{"formula": "B2 YZn", "case": "biaxially strained by -2% in the (111) plane", "xc": "PBE", "lowest optical phonon at the zone centre (negative if imaginary) [cm⁻¹]": 151.0}
{"formula": "WMoSe3Te", "sg": "P3m1", "case": "at 3 GPa", "xc": "PBE+D3(BJ)", "change in volume [%]": -4.771}
{"formula": "wurtzite boron phosphide", "xc": "LDA", "lowest optical phonon at the zone centre (negative if imaginary) [cm⁻¹]": 213.4}
{"formula": "Nb3Mo3CoAg", "sg": "R3", "case": "-0.75% biaxial strain in the (0001) plane", "xc": "MACE-MPA-0 (machine-learned potential)", "volume [Å³/atom]": 16.0}
{"formula": "orthorhombic TiGeSi2O8", "sg": "Immm", "xc": "PBEsol", "mean electron mass [m_e]": 0.97}
{"formula": "Sn2SO3", "sg": "R-3m", "xc": "MACE-MPA-0 (machine-learned potential)", "volume [Å³/atom]": 17.1}
{"formula": "HfAl", "sg": "P-6m2", "case": "-1% uniaxial strain along [1-100]", "xc": "PBE", "density of states within about 0.2 eV of the Fermi level [states/eV per atom]": 1.104, "mean Fermi velocity [10⁵ m/s]": 3.727, "energy relative to the unstrained cell [meV/atom]": 0.353, "uniaxial stress, positive in tension [GPa]": -0.506}
{"formula": "tetragonal tantala", "sg": "I4/mmm", "xc": "HSE06@PBE", "computed smallest direct gap [eV]": 3.441, "experiment": "Ta2O5 (Amm2): band gap = 4.0 eV (powder, diffuse reflectance)"}